Calculated properties

Q: What does DFT (PBE) give for Cd2ZnSe3 (I-4m2, #119) (-1% biaxial strain parallel to (001))?
A: The hole mass (harmonic mean over directions) is 0.157 m_e, the energy relative to the unstrained cell is 1.025 meV/atom and the mean in-plane stress, positive in tension is -0.521 GPa.

Task: estimate the rev-vdW-DF2 result for ZrPtSe4 (P2/m, #10) (0.5 GPa).
Answer: density of states within about 0.2 eV of the Fermi level 0.103 states/eV per atom

Q: What does SCAN give for Tl2TaNbS5O (Pmmm, #47) (remark: doubtful)?
A: The density of states at the Fermi level is 0.175 states/eV per atom.

Task: estimate the HSE03 result for ε-indium(II) selenide (-3% biaxial strain parallel to (0001)).
Answer: calculated band gap 1.47 eV
In the lab, unstrained InSe (P-6m2) shows a band gap of 1.31 eV (4 K, near-band-edge photoluminescence peak).

Q: What does PET-OMAD-S (machine-learned potential) give for BeGeCTe (I2_12_12_1, #24) (ε_[100] = -2.4%, uniaxial)?
A: The energy relative to the unstrained cell is 2.406 meV/atom and the uniaxial stress, positive in tension is -1.641 GPa.

Task: estimate the PBE+D3 result for 1T-SnSe2 (P-3m1) (-2% uniaxial strain along [1-100]).
Answer: volume 26.3 Å³ per atom
In the lab, unstrained SnSe2 (P-3m1) shows a volume of 25.74 Å³/atom (diffraction).

Task: estimate the DFT (r2SCAN) result for L10 FeNi (P4/mmm, #123) (1.5 GPa).
Answer: density of states within about 0.2 eV of the Fermi level 0.619 states/eV per atom, mean Fermi velocity 4.957 10⁵ m/s, spin polarisation near the Fermi level -52.17 % and largest spin moment on one atom 2.944 μB
When Fe0.5Ni0.5 (alloy, Fm-3m) at ambient pressure is measured, the ordered moment is 2.6 μB (for Fe, neutron diffraction and magnetometry).

Q: What does DFT (PBEsol) give for MoAl12 (Im-3) (-3% uniaxial strain along [111])?
A: The density of states within about 0.4 eV of the Fermi level is 0.315 states/eV per atom, the energy relative to the unstrained cell is 5.957 meV/atom and the uniaxial stress, positive in tension is -3.789 GPa.

Q: What does HSEsol give for LaTiO3 (lanthanum titanium trioxide) (P3m1, #156)?
A: The largest spin moment on one atom is 0.676 μB.
In experiments on LaTiO3 (orthorhombically distorted perovskite, Pnma), the ordered moment is 0.46 μB (for Ti, neutron scattering).

Task: estimate the DFT (PBEsol) result for InAlN2 (P3m1, #156) (ε_[0001] = -1.5%, uniaxial).
Answer: volume 12.8 Å³ per atom

Task: estimate the HSE06@PBE result for Ga2AlN3 (P3m1, #156) (+2% biaxial strain parallel to (11-20)).
Answer: calculated band gap 3.37 eV
In experiments on Ga2AlN3 (alloy, P63mc), the band gap is 4.09 eV (film, photoluminescence peak).

Task: estimate the DFT (r2SCAN) result for SiGeO4 (Cmmm).
Answer: formation energy -2.36 eV per atom

Q: What does HSE06@PBE give for BeCdSi2P4 (I-4, #82) (8 GPa)?
A: The calculated band gap is 1.91 eV.

Q: What does SCAN give for NbWSe4 (Cm, #8)?
A: The density of states within about 0.2 eV of the Fermi level is 0.460 states/eV per atom.

Task: estimate the DFT (PBE) result for BaCu2SnSe4 (barium copper tin selenide) (Ama2, #40) (-3% biaxial strain parallel to (001)).
Answer: longest distance from Sn to its first shell of neighbours 2.592 Å and strain normal to the (001) plane 1.961 %

Task: estimate the PET-OMat-S (machine-learned potential) result for Au3Cu5Sn8 (Pm, #6) (uniaxially strained by +3% along [001], zero transverse strain).
Answer: energy relative to the unstrained cell 6.536 meV/atom and uniaxial stress, positive in tension 3.153 GPa

Task: estimate the PBE0@PBE result for PbSn2O3 (P4/nmm) (-1.5% uniaxial strain along [001]).
Answer: calculated smallest direct gap 2.721 eV

Task: estimate the PET-OMAD-S+D3(BJ) (machine-learned potential) result for Cd2ZnTe3 (I-4m2, #119) (ε_[001] = -1%, uniaxial).
Answer: volume 30.8 Å³ per atom

Q: What does DFT (PBE) give for Fe8Ni3Si5 (Pm-3m, #221)?
A: The largest spin moment on one atom is 0.710 μB.

Q: What does SevenNet-0 (machine-learned potential) give for an isolated sheet of Hf4Se3S5 (under an in-plane biaxial strain of -1.2%)?
A: The energy relative to the unstrained cell is 2.698 meV/atom and the mean in-plane stress, positive in tension is -0.932 N/m.

Task: estimate the DFT (PBE) result for La2Co3Al9 (Cmcm, #63).
Answer: largest spin moment on one atom 0.000 μB

Task: estimate the DFT (r2SCAN) result for Pb3SnTi2O9 (Cm) (remark: without LO-TO splitting).
Answer: highest zone-center phonon frequency 793 cm⁻¹

Q: What does DFT (PBE) give for PbSrHf2O6 (P4/mmm, #123) (remark: doubtful)?
A: The hole mass (harmonic mean over directions) is 1.487 m_e.

Task: estimate the PBE+D3(BJ) result for NbWMo2S8 (Imm2, #44) (+1.5% biaxial strain parallel to (010)).
Answer: energy relative to the unstrained cell 6.248 meV/atom and mean in-plane stress, positive in tension 3.916 GPa